At the PET-OMAD-S (machine-learned potential) level, Bi-site Sn (Sn(Bi)) in Cu3BiSe4 (I-42m) (1 out of 4) shows a ΔE_sub of -0.72 eV.

At the HSE06 level, the (100) surface of CdHg2Zn2Te5 (C2) (10.0 Å film) shows a calculated min. direct gap of 2.081 eV.

According to r2SCAN, Sn-site In (In(Sn)) (next to 4 S and 2 Se) in ZrSnS3Se (C2/m) (1 out of 4) has an a of 12.89 Å, a b of 7.429 Å, a unit-cell edge length c of 7.409 Å, a mean distance between the dopant and its 6 nearest neighbours of 2.679 Å and a change in average atomic volume of -0.018 %.

At the GW (G0W0 from r²SCAN) level, the ZnInNO(010) surface (Pmc21) (5.8 Å thick) (remark: doubtful: the cells may differ in a second way, such as a distortion that only some of them made, so their differences needn't come from the stated change) shows a calculated min. direct gap of 2.422 eV.

According to r2SCAN, the hexagonal delafossite YCuO2(11-20) surface (7.0 Å thick) has a surface energy of 1.09 J m-2.

According to r²SCAN+D4+SOC, the HgZnS2(100) surface (Pna21) (10.2 Å thick) (remark: doubtful: it includes the strain energy of another functional's geometry) has a surface energy of 0.43 J m-2.

At the WC level, Sr-site La (La(Sr)) in SrY3Zn4 (P4/mmm) (1 out of 4) shows a D(E) averaged from about 0.4 eV below to about 0.4 eV above E_F of 0.849 states/eV per atom.

According to PBEsol, Ti-site Na (Na(Ti)) (6-fold site) in ε-titanium monoxide (1 out of 18) has a ΔE_sub of 1.90 eV.

At the r²SCAN+rVV10 level, Sb2AsTeS (C2/m) (remark: doubtful: it includes the strain energy of another functional's geometry) shows a heat of formation of -0.15 eV/atom.

According to LDA, Sr2SiS4 (P21/m) has a calculated width of the largest electronic gap close to E_F of 2.741 eV and a calculated occupied-unoccupied gap of 2.741 eV. When it is measured, the optical gap is 4.35 eV (roughly, the onset of absorption, at an unstated temperature, by diffuse reflectance, on a powder).

At the r²SCAN+D3(BJ) level, a neutral S interstitial (S(i)) in TaMo3SSe7 (P3m1) (36-atom cell, μ_i = μ_i(pure element)) shows an E_f of 1.51 eV.

According to PET-OMat-S (machine-learned potential), Mo4MgAl19 (C2) (large pair separation) has a defect pairing energy (negative when pairing is favourable) of 0.033 eV.

At the HSE06 level, the Fr2Pd3Te4(110) surface (Fmmm) (11.9 Å thick) shows a calculated min. direct gap of 0.394 eV.

At the MS0 level, neutral Rh on the Al site (Rh(Al)) in Hf3RhCoCuAl3 (P-6) (27 atoms/cell) shows a D(E) averaged from about 0.4 eV below to about 0.4 eV above E_F of 0.484 states/eV per atom.

According to TM, the CaZnAs(010) surface (C2/m) (8.4 Å thick) has an EA of 2.81 eV.

According to r2SCAN, Y2Ru2BSi2 (C2/m) has a D(E) averaged from about 0.4 eV below to about 0.4 eV above E_F of 0.391 states/eV per atom.

At the HSE06 level, S substituting for P (site 4 of 4) in Ge4RuP4 (P1) (1 in 16) shows a calculated width of the largest electronic gap close to E_F of 1.752 eV and a calculated occupied-unoccupied gap of 0.000 eV.

At the EAM (force field) level, Cu3Ag4AuAl (Cm) shows a S-wave velocity of the polycrystalline material of 1.904 km/s and an elastic-constant Debye temperature T_D of 256.3 K.

According to r2SCAN, a neutral Zr vacancy in ZrNb5N6 (R32) (48-atom cell, from the pure elements) has an E_f of 3.22 eV.

According to r2SCAN, Au-site In (In(Au)) (5-fold site) in Sr2Au3AgGa4 (C222) (1 out of 9) has an a of 6.395 Å, a b of 6.393 Å, a unit-cell edge length c of 10.61 Å, a mean distance between the dopant and its 5 nearest neighbours of 2.771 Å and a change in average atomic volume of 1.439 %.

According to PBEsol, the (100) surface of AgCuAl (I4mm) (7.8 Å film) has a surface energy of 1.50 J m-2.

According to HSE06, a (11-20)-oriented film of Co2Ni7 (film thickness ~8 Å, {211}-oriented with respect to the parent cubic axes, Fe in place of the outermost Ni) has a calculated bandgap energy of 0.00 eV.

At the PBEsol level, a neutral Si vacancy in BaMg4Ge2Si (P4/mmm) (32-atom cell) shows a D(E) averaged from about 0.4 eV below to about 0.4 eV above E_F of 0.271 states/eV per atom.

According to HSE06, the AgCu9(110) surface (P4/mmm) (7.3 Å thick) (remark: doubtful) has an E_vac − E_F of 4.34 eV.

At the HISS+SOC level, the CdHg2SeTe2(100) surface (Imm2) (9.0 Å thick) shows a calculated min. direct gap of 1.432 eV.

According to PBEsol+U, Li-site Co (Co(Li)) in ilmenite-type lithium niobate (25% Co doping) has a M_tot per cell of 2 Bohr magnetons and a largest atomic spin magnetic moment of 2.170 Bohr magnetons.

At the HSEsol level, the (100) surface of HfB (Cmcm) (10.5 Å film) shows a calculated bandgap energy of 0.00 eV. Measurements on bulk HfB (cubic, Fm-3m) find a band gap of 0 eV (a metal, no gap).

According to MACE-MPA-0 (machine-learned potential), a neutral Nb vacancy defect (Vac(Nb)) (next to 4 Ir and 8 Ru) in Nb3Ru7Ir2 (P-4m2) (48-atom cell, μ_i = μ_i(pure element)) has an E_f of 4.08 eV.

At the PET-OMat-S (machine-learned potential) level, W6Se3S (Amm2) (remark: doubtful: it includes the strain energy of another functional's geometry) shows a heat of formation of 0.12 eV/atom.

According to TM, a (110)-oriented film of MgPtIn (~11 Å thick, outermost In replaced by Cd) has an E_vac − E_F of 3.94 eV.

According to r2SCAN, a neutral vanadium vacancy defect (Va(V)) (next to 8 Pd and 4 V) in V5Pd7 (C2/m) (36 atoms/cell) (remark: doubtful) has a D(E) averaged from about 0.4 eV below to about 0.4 eV above E_F of 0.860 states/eV per atom, a degree of spin polarisation around E_F of 6.12 %, a M_tot per cell of 9.164 Bohr magnetons and a largest atomic spin magnetic moment of 1.850 Bohr magnetons.

At the MS-PBEl level, the VMo4(100) surface (C2/m) (6.3 Å thick) shows an E_vac − E_F of 3.93 eV.